With r2SCAN, we obtain for rubidium triborate [P2₁2₁2₁, no. 19] an average volume per atom of 12 Å3/atom. Measurements on RbB3O5 (P212121) find a volume of 12.39 Å³/atom (diffraction).
Calculations on CdSb2 [I4122] with r2SCAN+rVV10 yield an average volume per atom of 31 Å3/atom.
With r2SCAN+U, we obtain for Ba₂O₉V₃ [P2₁, no. 4] an average volume per atom of 15 Å3/atom. As measured, it has a volume of 14.70 Å³/atom (diffraction).
With r2SCANh, we obtain for Ga₃Ir [P4₂/mnm, no. 136] an average volume per atom of 17 Å3/atom.
Calculations on HgN₁₆Nb₁₅ [Fmm2, no. 42] with r2SCAN yield an average volume per atom of 11 Å3/atom.
With HSE06, we obtain for Y8Sc18GaN27 [P3m1] an average volume per atom of 12 Å3/atom.
With r2SCAN, we obtain for willemite (zinc orthosilicate) an average volume per atom of 12 Å3/atom. Measurements on it find a volume of 12.52 Å³/atom (diffraction).
Calculations on alpha′-Ag3In [Pm-3m] with r2SCAN yield an average volume per atom of 18 Å3/atom. In experiments on Ag3In (Pm-3m), the volume is 17.79 Å³/atom (diffraction).
With r2SCAN, we obtain for C₂HfTa [R3̄m, no. 166] (spin polarisation off) an average volume per atom of 12 Å3/atom.
With r2SCAN, we obtain for Br₃RbZn [P2₁, no. 4] an average volume per atom of 38 Å3/atom.
With HSE06+D3, we obtain for O₁₆Pb₁₅Sn [Cm, no. 8] an average volume per atom of 18 Å3/atom.
Calculations on Ag₂GeHgTe₄ [I4̄, no. 82] with r2SCAN yield an average volume per atom of 32 Å3/atom.
Calculations on double perovskite CaO₆Sr₂U with r2SCAN yield an average volume per atom of 15 Å3/atom.
With r2SCAN+rVV10, we obtain for Br₆In₂Sn [R3, no. 146] an average volume per atom of 32 Å3/atom.
Calculations on NSc₂Zn [Cmcm, no. 63] with r2SCAN+rVV10 yield an average volume per atom of 15 Å3/atom.
Calculations on Hf₃N₂O₃ [Cmcm, no. 63] with r2SCAN yield an average volume per atom of 14 Å3/atom.
With r2SCANh, we obtain for Hg4Te2SeS [I-42m] an average volume per atom of 31 Å3/atom.
With r2SCAN, we obtain for Ge₂Ni₉Ta [P4/mmm, no. 123] an average volume per atom of 11 Å3/atom.
With r2SCAN+rVV10, we obtain for AlKTe₂ [I4/mcm, no. 140] an average volume per atom of 32 Å3/atom.
With r2SCAN, we obtain for CsO₈ScW₂ [P3̄m1, no. 164] an average volume per atom of 20 Å3/atom.
Calculations on Ni₁₄SiZn [I4/mmm, no. 139] with r2SCAN yield an average volume per atom of 11 Å3/atom.
With r2SCAN+rVV10, we obtain for F₅InSr [C2/c, no. 15] an average volume per atom of 13 Å3/atom.
With r2SCAN, we obtain for F₄₀InMg₈Sb₇ [P1, no. 1] an average volume per atom of 14 Å3/atom.
Calculations on Au5In [R32] with r2SCAN yield an average volume per atom of 18 Å3/atom.
With r2SCAN, we obtain for ScPd4Au3 [I4/mmm] an average volume per atom of 16 Å3/atom.
Calculations on Cr₃Si₄ [I4/mmm, no. 139] with r2SCAN yield an average volume per atom of 12 Å3/atom.
Calculations on Cl₆Na₃Sm [R3, no. 146] with r2SCAN yield an average volume per atom of 27 Å3/atom.
With r2SCAN, we obtain for BaMg₂O₃ [Cmc2₁, no. 36] an average volume per atom of 15 Å3/atom.
Calculations on NaCa4Ti4NbSi5O25 [P1] with r2SCAN+U yield an average volume per atom of 12 Å3/atom.
With r2SCAN+rVV10, we obtain for N₆WZr₃ [Cmc2₁, no. 36] an average volume per atom of 12 Å3/atom.
With r2SCAN, we obtain for F₇LuSn [P2₁/c, no. 14] an average volume per atom of 14 Å3/atom.
With HSE06, we obtain for magnesium hafnate [R3̄, no. 148] an average volume per atom of 11 Å3/atom.